r2SCAN+D3(BJ) gives Li6YLuSb4 (C2/m) a calculated E_gap of 0.00 eV.

OFR2 gives BaScB2O6 (R-3) a mean density of states in a window of roughly ±0.2 eV centred on EF of 0.557 states/eV per atom.

MACE-MPA-0 (machine-learned potential) gives BaZn2PtAu (I4mm) a V/N of 22.6 Å³/atom.

DFT-PBEsol gives RbSnS2F (P21/m) a Debye temperature ΘD from the average sound velocity of 220.8 K.

rVV10 predicts that InGeCrF6 (P3) (remark: doubtful) has a unit cell dimension c of 5.232 Å, a min. Ge–1NN distance of 2.035 Å and a maximum distance from Ge to its first-shell neighbors of 2.035 Å.

hybrid DFT (HSE06) predicts that indium monoselenide (Pnnm) has a calculated E_gap of 1.79 eV. As measured, InSe (phase not stated) has a band gap of 1.2 eV.

DFT (r2SCAN) predicts that Au8Sn (I4/mmm) (same cell size and shape as Pt8Sn) (remark: doubtful) has a mean density of states in a window of roughly ±0.2 eV centred on EF of 0.245 states/eV per atom.

PBEsol+D3(BJ) predicts that orthorhombic silicon disulfide (Ibam) (-1.5% strain applied along the [010] axis) (remark: doubtful: it relaxed to a cell whose proportions differ from the given one's by over 8%) has a V/N of 22.0 Å³/atom. Experimentally, unstrained SiS2 (Ibam) has a volume of 24.96 Å³/atom (diffraction).

SCAN0 predicts that AlCdInO4 (R3m) has a calculated direct band gap of 3.621 eV.

r2SCAN+D3(BJ) gives Sr4PBiO (I4mm) (remark: doubtful: it includes the strain energy of another functional's geometry) a ΔEf of -1.78 eV atom⁻¹.

hybrid DFT (HSE06) predicts that Ti2AlC (R-3m) has a lowest zone-centre optic mode frequency (negative when imaginary) of 182.9 1/cm.

HSEsol+SOC predicts that MoPtAl2 (P4/mmm) (-3% (001) biaxial strain, out-of-plane dimension fixed) has a lowest zone-centre optic mode frequency (negative when imaginary) of 121.0 1/cm.

hybrid DFT (HSE06) predicts that Ca3STe2 (P-3m1) has a calculated direct band gap of 3.240 eV.

MN15 gives ordered AgAlSe1.5Te0.5 (C2) (under biaxial strain of -3% in the (001) plane) a calculated direct band gap of 3.605 eV.

vdW-DF-cx gives La4Au2Zn3Ag3 (Fmm2) (remark: doubtful: it includes the strain energy of another functional's geometry) a ΔEf of -0.48 eV atom⁻¹.

DFT-PBEsol predicts that Nb4V3Mo2 (P-3m1) has a V/N of 15.5 Å³/atom.

hybrid DFT (HSE06) gives titanium orthosilicate (I41/a) a lowest zone-centre optic mode frequency (negative when imaginary) of 220.8 1/cm.

DFT (r2SCAN) predicts that In2SeI4 (I4/mmm) has a calculated direct band gap of 1.356 eV.

DFT-PBEsol gives Lu2AuCuGe2 (P3m1) a mean density of states in a window of roughly ±0.2 eV centred on EF of 0.159 states/eV per atom, a GH of 59.43 GPa, a Young's modulus (Voigt–Reuss–Hill average) of 150.6 GPa, an elastic tensor component C11 of 197.5 GPa, an elastic tensor component C12 of 98.28 GPa and an elastic tensor component C13 of 60.83 GPa.

r2SCAN+rVV10 predicts that CoAu2AgIn (P3m1) has a mean density of states in a window of roughly ±0.2 eV centred on EF of 0.375 states/eV per atom, a DOS spin polarization near EF of -24.10 % and a max. atomic spin moment ms of 1.967 Bohr magnetons.

DFT (LDA) gives stannous bromide (C2/m) (-1.5% strain applied along the [100] axis) a V/N of 29.1 Å³/atom.

N12 gives LaZnGa (Imm2) a ΔEf of -0.59 eV atom⁻¹.

DFT (r2SCAN) predicts that chalcostibite copper antimony disulfide (-2.4% strain applied along the [010] axis) has a strain energy Es of 3.261 meV per atom and a stress along the uniaxial loading direction (positive for tension) of -2.087 GPa.

DFT (r2SCAN) gives Cd5Ag (P-6m2) a calculated E_gap of 0.00 eV.